Simulation summary

HSE gives cubic barium metatitanate (space group Pm-3m) ((110) biaxial strain, ε = +1.5%) a calculated electronic band gap of 2.9 eV. Measurements on unstrained BaTiO3 (Pm-3m) find a band gap of 3.41 eV (thermal gap from high-temperature equilibrium conductivity (above 600 C), conductivity minimum vs PO2).
GGA-PBEsol predicts that rhombohedral AgGaSn<sub>2</sub>O<sub>6</sub> (space group R3) has a calculated electronic band gap of 0.0 eV.
GGA-PBE predicts that monoclinic Y<sub>4</sub>N<sub>3</sub>F<sub>3</sub> (space group P2/m) has a calculated electronic band gap of 0.9 eV.
LDA predicts that orthorhombic AgInClBr (space group Amm2) (-0.5% uniaxial strain parallel to [100]) has a calculated electronic band gap of 0.9 eV.
r²SCAN predicts that monoclinic LaTi<sub>3</sub>Si<sub>4</sub> (space group Pm) (ε<sub>biax</sub> = -3.6% in the (010) plane, all other strains zero) has a calculated electronic band gap of 0.0 eV.
PBE0@PBE gives monoclinic ordered Cd<sub>0.25</sub>Zn<sub>0.75</sub>O (space group Cm) a calculated electronic band gap of 2.7 eV. As measured, Cd0.25Zn0.75O (alloy, P63mc) has a band gap of 2.46 eV (film, near-band-edge luminescence).
GGA-PBE predicts that hexagonal PdIrGe (space group P6<sub>3</sub>/mmc) (P = 4 GPa) has a calculated electronic band gap of 0.0 eV.
r²SCAN predicts that LiFeP (space group P4/nmm) (+3% uniaxial strain along [001], other dimensions held) has a calculated electronic band gap of 0.0 eV.
GGA-PBE gives W2MoReSe8 (space group P3m1) (at 2 GPa) a calculated electronic band gap of 0.0 eV.
GW (G₀W₀@PBEsol) predicts that sylvite (muriate of potash) has a calculated electronic band gap of 8.0 eV. Measurements on it find a band gap of 8.5 eV (NaCl structure, approximate value).
HSE gives monoclinic Sc<sub>4</sub>HfGeSi<sub>2</sub>O<sub>14</sub> (space group Cm) (in the unit cell of In<sub>4</sub>HfGeSi<sub>2</sub>O<sub>14</sub>) a calculated electronic band gap of 6.1 eV.
r²SCAN gives tetragonal WO<sub>3</sub> (tungstia) (space group P-42<sub>1</sub>m) ((001) biaxial strain, ε = +2.4%) a calculated electronic band gap of 1.9 eV. When WO3 (P21/c) is measured, the band gap is 2.8 eV (n-type).
GGA-PBE predicts that monoclinic GeSi<sub>5</sub> (space group C2/m) (-4.5% [010] uniaxial strain, lateral dimensions fixed) has a calculated electronic band gap of 0.0 eV.
GW (G₀W₀@PBE) predicts that trigonal ordered Cd<sub>0.5</sub>Zn<sub>0.5</sub>S<sub>0.75</sub>Se<sub>0.25</sub> (space group P3m1) has a calculated electronic band gap of 2.1 eV.
GGA-PBEsol gives tetragonal BaO2 (space group I4/mmm) a calculated electronic band gap of 2.1 eV.
GGA-PBEsol predicts that TiNbO4 (space group I-4m2) (-0.8% biaxial strain in the (001) plane) has a calculated electronic band gap of 0.0 eV.
LDA gives orthorhombic Li<sub>2</sub>PdO<sub>2</sub> (space group Immm) a calculated electronic band gap of 1.0 eV.
rSCAN predicts that portlandite CaH<sub>2</sub>O<sub>2</sub> (ε<sub>biax</sub> = +1.5% in the (0001) plane, all other strains zero) has a calculated electronic band gap of 4.7 eV.
PW91 gives monoclinic LuScTa<sub>2</sub>O<sub>8</sub> (space group Cm) (-1% uniaxial strain parallel to [100]) a calculated electronic band gap of 3.5 eV.
GGA-PBE predicts that rhombohedral NaAgCl<sub>2</sub> (space group R-3m) has a calculated electronic band gap of 2.5 eV.
HSE06@PBE gives trigonal ordered Hg<sub>0.5</sub>Zn<sub>0.5</sub>S (space group P3m1) a calculated electronic band gap of 1.3 eV.
GW (G₀W₀@PBE) gives cubic BaF2 (space group Fm-3m) a calculated electronic band gap of 9.5 eV. In experiments on it, the band gap is 10.5 eV.
GW (G₀W₀@LDA) predicts that trigonal Al<sub>3</sub>PAs<sub>2</sub> (space group P3m1) has a calculated electronic band gap of 1.8 eV.
rev-vdW-DF2 predicts that MgCu2O3 (space group P4mm) has a calculated electronic band gap of 0.0 eV. Experimentally, MgCu2O3 (Pmmn) has a band gap of 1.0 eV.
r²SCAN gives monoclinic ordered SnSi<sub>1.5</sub>Ge<sub>0.5</sub>C<sub>2</sub> (space group Cm) ((001) biaxial strain, ε = +2%) a calculated electronic band gap of 0.0 eV.
HSEsol gives cuprite red copper oxide ((111) biaxial strain, ε = -1.2%) a calculated electronic band gap of 2.0 eV. Measurements on unstrained Cu2O (cuprite, Pn-3m) find a band gap of 2.2 eV.
r²SCAN gives quartz (silicon(IV) oxide) (space group P3<sub>1</sub>21) ((0001) biaxial strain, ε = +1%) a calculated electronic band gap of 6.2 eV. As measured, unstrained SiO2 (quartz, P3121) has a band gap of 9.0 eV (approximate).
GGA-PBEsol predicts that Sc4In3YN8 (space group Pm) (-0.8% biaxial strain in the (001) plane) has a calculated electronic band gap of 0.8 eV.
rev-vdW-DF2 gives orthorhombic AuAlH<sub>4</sub> (space group Cmmm) (in the unit cell of AuGaH<sub>4</sub>) a calculated electronic band gap of 0.0 eV.
HSE06@PBE gives tetragonal YH<sub>2</sub>F (space group P4/mmm) a calculated electronic band gap of 3.8 eV.
r2SCAN+rVV10 gives monoclinic CaCdSi<sub>2</sub>O<sub>6</sub> (space group C2/c) a calculated electronic band gap of 4.3 eV.
GGA-PBE predicts that Sc2InPAs2 (space group P-6m2) (on the lattice of Sc2GaPAs2) has a calculated electronic band gap of 0.0 eV.